r2SCAN predicts that W₂TeSe₃ [P6₃/mmc] has a bulk modulus of 33 GPa.
r²SCAN+rVV10 predicts that CaGeSi [R3̄m] has a bulk modulus of 64 GPa.
r2SCAN predicts that Mg₆Cr₂RhV₉O₂₄ [C2/m] has a bulk modulus of 182 GPa.
r2SCAN predicts that NaLi₁₇O₉ [Imm2] has a bulk modulus of 82 GPa.
r2SCAN gives Sc4HC2SbO [P63mc] a bulk modulus of 106 GPa.
r2SCAN predicts that Ta4Ru5 [I4/mmm] has a bulk modulus of 253 GPa.
r²SCAN+rVV10 predicts that Na₃Al₁₆Ge₂ [Cmmm] has a bulk modulus of 49 GPa.
r2SCAN predicts that Sr₂₉La₂O₃₂ [C2/m] has a bulk modulus of 92 GPa.
r²SCAN+rVV10 predicts that Li₃Ca₂Rh₉As₇ [P6̄] has a bulk modulus of 144 GPa.
r2SCAN predicts that Ca₁₅LaHf₁₅AsO₄₈ [P1] has a bulk modulus of 160 GPa.
r²SCAN+D4 predicts that TaS₂Cl₂ [C2/m] has a bulk modulus of 28 GPa.
r2SCAN gives TiMoCrAl₂C₂ [R3m] a bulk modulus of 164 GPa.
r2SCAN gives NaRuO₃ [Pnma] a bulk modulus of 160 GPa.
r2SCAN gives La₃Pd₁₅Bi₂ [P6₃/mmc] a bulk modulus of 125 GPa.
r2SCAN predicts that Ca2Ni17 [R-3m] has a bulk modulus of 153 GPa.
r²SCAN+rVV10 predicts that YCdAsSe [P3m1] has a bulk modulus of 65 GPa.
r²SCAN+rVV10 predicts that Os₂As₂TeSe [P2₁] has a bulk modulus of 155 GPa.
PBEsol gives Hf₁₇Ge₁₈ [P2₁] a bulk modulus of 131 GPa.
r²SCAN+rVV10 predicts that CuPt7Sn8Te8 [P1] has a bulk modulus of 101 GPa.
r2SCAN predicts that LuPt₃Be₂ [P6/mmm] has a bulk modulus of 185 GPa.
r2SCAN gives ScTiNiSi₂ [C2/m] a bulk modulus of 145 GPa.
r²SCAN+rVV10 predicts that InAl₂AsP₂ [Cmc2₁] has a bulk modulus of 80 GPa.
r2SCAN gives Sr2CuSF3 [P4/nmm] a bulk modulus of 74 GPa.
r²SCAN+rVV10 predicts that CsY₃F₁₀ [Fm3̄m] has a bulk modulus of 101 GPa.
r²SCAN+rVV10 predicts that Sr2IrZn [R3m] has a bulk modulus of 28 GPa.
r2SCAN gives ScAu₂Zn [Fm3̄m] a bulk modulus of 122 GPa.
r2SCAN gives Rh8Zn6Te [P4/mmm] a bulk modulus of 188 GPa.
r2SCAN predicts that Ruddlesden-Popper Ca₃Ti₂O₇ has a bulk modulus of 156 GPa.
r2SCAN predicts that B-phase vanadium dioxide has a bulk modulus of 172 GPa. Measurements on VO2 (C2/m) find a bulk modulus of 129.1 GPa (nanostructure, X-ray diffraction in a diamond anvil cell).
r²SCAN+D4 predicts that silicon diselenide [Fdd2] has a bulk modulus of 22 GPa.
PBEsol predicts that Cs₂NiAl₄Si₂ [I4/mmm] has a bulk modulus of 17 GPa.
r²SCAN+rVV10 predicts that Na₄P₂Se₆ [C2/m] has a bulk modulus of 21 GPa.